Computed values

Formula & Space group & Case & observed & Theory & Remark & Result \\
\hline
cubic Cl6 Sn1 Tl2 & Fm$\bar{3}$m & biaxially strained by +0.75% in the (001) plane & unstrained Cl6 Sn1 Tl2 (Fm-3m): volume = 27.53 Å³/atom (diffraction) & LDA & - & volume 25.0 A^3/atom \\
Sr2GeO4 & I4/mmm & - & - & GGA-PBEsol & - & optical absorption threshold at 10 per micron 4.015 eV; power reflection coefficient at 589 nm 12.71 %; refractive index at 589 nm 2.108; k at 589 nm 0.000; refractive index at 193 nm 2.432; k at 193 nm 0.883 \\
tetragonal Al1 Mn1 Ni2 & P4/mmm & - & Al1 Mn1 Ni2 (alloy, Pm-3m): formation enthalpy = -128 kJ/mol (high-temperature direct reaction calorimetry) & vdW-DF2 & doubtful: it includes the strain energy of another functional's geometry & formation enthalpy -0.36 eV per atom \\
orthorhombic Ta3 W1 & Immm & +5.4% shear deformation between [100] and [010] & - & HSE12s+SOC & - & theoretical band gap E$_{g}$ 0.00 eV \\
rhombohedral Mg5 Pb1 S1 Se5 & R3 & - & - & HSE & - & theoretical band gap E$_{g}$ 2.30 eV \\
triclinic Au3 Cu1 Ir4 Ni2 Pt6 & P1 & pressurized to 6 GPa & - & GGA-PBEsol & - & volume 14.1 A^3/atom \\
Sn3CuPd2 & R-3c & - & - & WC & - & volume 19.7 A^3/atom \\
monoclinic Ag1 Co6 Cu1 & C2/m & - & - & SevenNet-0 (machine-learned potential) & - & B$_{0}$ 180 GPa \\